* TlInBi2 (space group P4/mmm, #123): WC (remark: doubtful: the k-mesh, or the interpolation on it, may be too coarse) density of states N(E) averaged over approximately EF ± 0.2 eV 0.498 states/eV per atom, average Fermi velocity 6.552 10⁵ m/s
* In5GaTe4Se2, 2D slab: DFT (PBE) ionization potential (IP) 5.48 eV
* Sn4GeC3 (space group P-43m, #215): PET-OMAD-S (machine-learned potential) volume per atom 18.7 Å³ per atom
* K2SbNbO6 (space group Pm, #6): DFT (r2SCAN) (remark: doubtful) hole effective mass mh* harmonically averaged over directions 1.269 m_e
* ordered Mn2Ga0.5Al0.5P2 (space group C2/m, #12): WC net spin moment 0.19 μB/atom
* GeBi2Te4 (space group I-4m2, #119): SevenNet-l3i5 (machine-learned potential) volume per atom 34.2 Å³ per atom; vs experiment: GeBi2Te4 (R-3m): volume 29.61 Å³/atom (diffraction)
* ordered Al0.5Ga0.5As0.5P0.5 (space group Pmm2, #25), biaxial ε∥ = +2.4%, (010) plane: r2SCAN+rVV10 computed lowest direct bandgap 1.514 eV
* ZrSn4S8Se2 (space group P3m1, #156): rev-vdW-DF2 electron effective mass m* 0.55 m_e
* ordered Mg0.5Cd0.5S (space group P3m1, #156): DFT (PBE) volume per atom 24.5 Å³ per atom
* InSnTe2 (space group P4/mmm), -1% biaxial strain in the (001) plane: DFT (r2SCAN) volume per atom 31.1 Å³ per atom
* K2InFeF6 (space group Fm-3m, #225): PBE+U volume per atom 18.4 Å³ per atom
* SiC (space group P63/mmc, #194), pressurized to 4 GPa: vdW-DF2 computed lowest direct bandgap 0.819 eV; vs experiment: SiC (cubic, F-43m) at ambient pressure: smallest direct gap 6.0 eV (300 K)
* FeCo2Sn3 (space group Cmmm, #65), uniaxially strained by +1% along [100]: DFT (PBEsol) distance from Fe to its farthest first-shell neighbor 2.653 angstrom, average lateral strain -0.257 %
* TaC (space group P3m1, #156): DFT (PBEsol) density of states N(E) averaged over approximately EF ± 0.2 eV 0.456 states/eV per atom
* HfGeSi2O8 (space group P2, #3): SevenNet-l3i5 (machine-learned potential) frequency of the lowest Γ-point optical mode (negative values denote imaginary frequencies) 124.5 cm^-1
* MoVN2 (space group P-6m2), on the lattice of MoNbN2: AM05 density of states N(E) averaged over approximately EF ± 0.2 eV 0.470 states/eV per atom, average Fermi velocity 3.235 10⁵ m/s
* KLiH2Te2 (space group Pm), -0.8% uniaxial strain along [001]: optB88-vdW hole effective mass mh* harmonically averaged over directions 0.783 m_e
* ordered Cd0.5Hg0.5S0.5Se0.5 (space group P3m1, #156), uniaxially strained by +1.5% along [11-20]: Stillinger-Weber (force field) (remark: without LO-TO splitting) highest-frequency Γ mode without LO–TO splitting 356 cm^-1
* Al2PN (space group P-4m2), on the lattice of Ga2PN: DFT (PBEsol) DOS(EF) 0.096 states/eV per atom
* LiNbO3-type MgSnO3, pressurized to 5 GPa: DFT (r2SCAN) volume per atom 10.8 Å³ per atom
* ordered TiGe0.5Si1.5 (space group C2, #5), -4.5% biaxial strain parallel to (001), zero out-of-plane strain: DFT (PBEsol) (remark: doubtful) energy difference ΔE with respect to the unstrained lattice 75.23 meV/atom
* Ti2IrNiSi2 (space group Pmn21), -1.5% biaxial strain in the (100) plane: CHGNet 0.3.0 (machine-learned potential) volume per atom 14.0 Å³ per atom
* Cu5NiSn2 (space group Pmm2, #25): DFT (r2SCAN) volume per atom 13.8 Å³ per atom
* SrS (space group Fm-3m, #225), in the SrSe lattice: DFT (PBEsol) mean nearest-neighbor separation 3.104 angstrom, mean bond length between the S site and its 6 nearest neighbours 3.104 angstrom
* RuPtPdNi (space group Pmmm, #47), +1.5% shear, axes [001] and [010]: PW91 density of states N(E) averaged over approximately EF ± 0.2 eV 1.635 states/eV per atom, energy difference ΔE with respect to the unstrained lattice 1.182 meV/atom, shear stress τ 1.807 GPa
* SrPbRu2O6 (space group I-42m, #121): DFT (PBE) E_f -1.35 eV/atom
* rhombohedral BiFeO3, biaxial ε∥ = +1.2%, (0001) plane: SevenNet-0 (machine-learned potential) volume per atom 13.2 Å³ per atom; vs experiment: unstrained BiFeO3 (R3c): volume 12.36 Å³/atom (296 K, diffraction)
* GeO (space group Cmc21, #36), pressurized to 2 GPa: DFT (LDA) computed lowest direct bandgap 1.987 eV
* Li2AgSn (space group F-43m, #216): DFT (r2SCAN) computed E_gap 0.00 eV
* ordered AlSe0.5S0.5 (space group Pmn21, #31), uniaxially strained by +1.6% along [100]: DFT (PBEsol) volume per atom 24.4 Å³ per atom
* Ga2NSb (space group Pm): DFT (PBEsol) density of states N(E) averaged over approximately EF ± 0.4 eV 0.244 states/eV per atom
* Mg2GeO4 (space group P-3m1, #164), biaxial ε∥ = +0.5%, (0001) plane: DFT (PBE) lattice constant a 6.096 angstrom, cell length c 4.984 angstrom, theoretical density 3.835 g/cm3, mean nearest-neighbor separation 1.874 angstrom, shortest Mg nearest-neighbour distance 2.050 angstrom, distance from Mg to its farthest first-shell neighbor 2.244 angstrom; vs experiment: unstrained Mg2GeO4 (orthorhombic, Pnma): density 4.02 g/cm³